Q: What does DFT-r2SCAN give for GeC in R-3m (-1.5% biaxial strain in the (10-10) plane)?
A: The a is 3.226 Å, the c is 16.15 Å, the ρ is 5.848 g/cc, the average nearest-neighbor distance ⟨d_NN⟩ is 1.771 Å, the d_min(Ge–first shell) is 1.979 Å and the first-shell Ge bond distance (max.) is 1.992 Å.

Q: What does DFT-PBEsol give for ordered Sc0.25Ga0.25Al0.5N in Cm, monoclinic?
A: The a is 11.74 Å, the b-axis lattice constant is 3.221 Å, the c is 5.583 Å, the ρ is 4.019 g/cc, the average nearest-neighbor distance ⟨d_NN⟩ is 1.922 Å and the β (conventional cell) is 118.4 degrees.

Q: What does DFT-r2SCAN give for Ga2AlNP2 in I-4m2?
A: The a is 3.648 Å, the c is 15.36 Å, the ρ is 3.938 g/cc, the average nearest-neighbor distance ⟨d_NN⟩ is 2.195 Å, the d_min(N–first shell) is 2.075 Å and the first-shell N bond distance (max.) is 2.075 Å.

Task: estimate the DFT-r2SCAN result for CaIrSn in P4/nmm, tetragonal (under 4.5 GPa).
Answer: a 4.356 Å, c 6.923 Å, ρ 8.873 g/cc, average nearest-neighbor distance ⟨d_NN⟩ 2.795 Å, d_min(Sn–first shell) 2.664 Å and first-shell Sn bond distance (max.) 2.664 Å

Task: estimate the DFT-HSE06 result for RbK4CuSb2 in R-3m, rhombohedral.
Answer: a 5.997 Å, c 28.55 Å, ρ 3.075 g/cc and average nearest-neighbor distance ⟨d_NN⟩ 3.192 Å

Q: What does DFT-r2SCAN give for TaSi2 in Fddd?
A: The a is 4.768 Å, the b-axis lattice constant is 8.508 Å, the c is 8.610 Å, the ρ is 9.020 g/cc, the average nearest-neighbor distance ⟨d_NN⟩ is 2.532 Å and the d_min(Ta–first shell) is 2.604 Å.
Experiment gives TaSi2 (P6222) a density of 9.1 g/cm³ (ceramic, 298 K).

Q: What does DFT-r2SCAN give for delafossite YCuO2 in R-3m, rhombohedral (+1% (11-20) biaxial strain)?
A: The a is 3.552 Å, the c is 17.17 Å, the ρ is 4.943 g/cc, the average nearest-neighbor distance ⟨d_NN⟩ is 1.937 Å, the d_min(Y–first shell) is 2.287 Å and the first-shell Y bond distance (max.) is 2.302 Å.
In experiments on unstrained YCuO2 (delafossite, R-3m), a = 3.533, c = 17.136 Å.

Q: What does DFT-r2SCAN give for YCoAl2 in Cmcm, orthorhombic (ε_[100] = +1%, uniaxial)?
A: The a is 4.043 Å, the b-axis lattice constant is 10.12 Å, the c is 6.923 Å, the ρ is 4.732 g/cc, the average nearest-neighbor distance ⟨d_NN⟩ is 2.528 Å and the d_min(Al–first shell) is 2.450 Å.

Task: estimate the DFT-r2SCAN result for Sc4C2SbAs in P-6m2, hexagonal.
Answer: a 3.419 Å, c 13.58 Å, ρ 4.836 g/cc and average nearest-neighbor distance ⟨d_NN⟩ 2.467 Å

Task: estimate the DFT-r2SCAN result for ordered Mg0.25Hg0.5Zn0.25Se in R3m, rhombohedral (ε_[0001] = +2.4%, uniaxial).
Answer: a 4.205 Å, c 42.58 Å, ρ 6.163 g/cc, average nearest-neighbor distance ⟨d_NN⟩ 2.569 Å, d_min(Mg–first shell) 2.577 Å and first-shell Mg bond distance (max.) 2.599 Å

Task: estimate the DFT-r2SCAN result for VNbWP3 in R3, rhombohedral.
Answer: a 5.615 Å, c 9.626 Å, ρ 7.972 g/cc, average nearest-neighbor distance ⟨d_NN⟩ 2.446 Å and average bond length from W to its 6 closest atoms 2.467 Å

Task: estimate the DFT-r2SCAN result for α-Cr2O3 (remark: not the ground state).
Answer: a 4.996 Å, c 13.52 Å, ρ 5.181 g/cc and average nearest-neighbor distance ⟨d_NN⟩ 1.970 Å
As measured, it has a = 4.961, c = 13.599 Å and a density of 5.225 g/cm³ (corundum, 298 K, X-ray density).

Q: What does DFT-HSE06 give for Zn6S3Se2Te in P3m1, trigonal (+0.75% (0001) biaxial strain)?
A: The a is 4.014 Å, the c is 19.52 Å, the ρ is 4.718 g/cc, the average nearest-neighbor distance ⟨d_NN⟩ is 2.409 Å, the d_min(Zn–first shell) is 2.355 Å and the first-shell Zn bond distance (max.) is 2.659 Å.

Q: What does r2SCAN+D3(BJ) give for Sc3VO4Cl4 in Fmm2, orthorhombic?
A: The a is 6.853 Å, the b-axis lattice constant is 7.775 Å, the c is 16.10 Å, the ρ is 3.032 g/cc and the average nearest-neighbor distance ⟨d_NN⟩ is 2.164 Å.

Task: estimate the DFT-r2SCAN result for ScVB4 in P6/mmm, hexagonal.
Answer: a 3.030 Å, c 6.615 Å, ρ 4.392 g/cc and average nearest-neighbor distance ⟨d_NN⟩ 1.970 Å

Task: estimate the DFT-HSE06 result for MgCd4S5 in R3m (-2.4% biaxial strain in the (11-20) plane).
Answer: a 4.083 Å, c 49.36 Å, ρ 4.332 g/cc, average nearest-neighbor distance ⟨d_NN⟩ 2.493 Å, d_min(Cd–first shell) 2.517 Å and first-shell Cd bond distance (max.) 2.529 Å

Task: estimate the DFT-r2SCAN result for Pt6SiGe3 in C2/m (-0.8% uniaxial strain along [100]).
Answer: a 12.20 Å, b-axis lattice constant 3.383 Å, c 7.667 Å, ρ 14.87 g/cc, average nearest-neighbor distance ⟨d_NN⟩ 2.556 Å and d_min(Ge–first shell) 2.545 Å

Task: estimate the DFT-r2SCAN result for ordered In0.5Al0.5P in P-4m2, tetragonal (+2% (001) biaxial strain).
Answer: a 4.094 Å, c 5.566 Å, ρ 3.626 g/cc, average nearest-neighbor distance ⟨d_NN⟩ 2.441 Å, d_min(In–first shell) 2.551 Å and first-shell In bond distance (max.) 2.551 Å

Q: What does DFT-r2SCAN give for ZrSi2 in Cmcm, orthorhombic (ε_[100] = -3%, uniaxial)?
A: The a is 3.578 Å, the b-axis lattice constant is 15.02 Å, the c is 3.691 Å, the ρ is 4.936 g/cc, the average nearest-neighbor distance ⟨d_NN⟩ is 2.553 Å and the d_min(Si–first shell) is 2.385 Å.
In experiments on ZrSi2 (Cmcm), a = 3.706, b = 14.735, c = 3.672 Å (diffraction, on the paper's own axes). In experiments on unstrained ZrSi2 (Cmcm), the density is 4.9 g/cm³ (300 K).

Q: What does DFT-r2SCAN give for La3ZnN in P4/mmm, tetragonal?
A: The a is 3.846 Å, the c is 8.284 Å, the ρ is 6.722 g/cc and the average nearest-neighbor distance ⟨d_NN⟩ is 2.629 Å.

Q: What does DFT-r2SCAN give for GaAl3N4 in Amm2 (+2% uniaxial strain along [100])?
A: The a is 3.175 Å, the b-axis lattice constant is 6.243 Å, the c is 8.689 Å, the ρ is 3.985 g/cc, the average nearest-neighbor distance ⟨d_NN⟩ is 1.897 Å and the d_min(Ga–first shell) is 1.948 Å.

Q: What does DFT-r2SCAN give for CdPb3S4 in R3m (at 0.5 GPa)?
A: The a is 4.134 Å, the c is 51.30 Å, the ρ is 5.659 g/cc, the average nearest-neighbor distance ⟨d_NN⟩ is 2.681 Å and the avg. NN distance at the Pb site (4 neighbors) is 2.863 Å.

Q: What does DFT-r2SCAN give for Cd2Sn3O8 in C2/m, monoclinic?
A: The a is 10.90 Å, the b-axis lattice constant is 6.310 Å, the c is 5.378 Å, the ρ is 6.665 g/cc, the average nearest-neighbor distance ⟨d_NN⟩ is 2.082 Å and the β (conventional cell) is 107.2 degrees.

Q: What does DFT-r2SCAN give for La2PtAl3 in R-3m, rhombohedral (under 0.5 GPa)?
A: The a is 5.664 Å, the c is 13.63 Å, the ρ is 7.285 g/cc, the average nearest-neighbor distance ⟨d_NN⟩ is 2.962 Å, the d_min(La–first shell) is 3.287 Å and the first-shell La bond distance (max.) is 3.469 Å.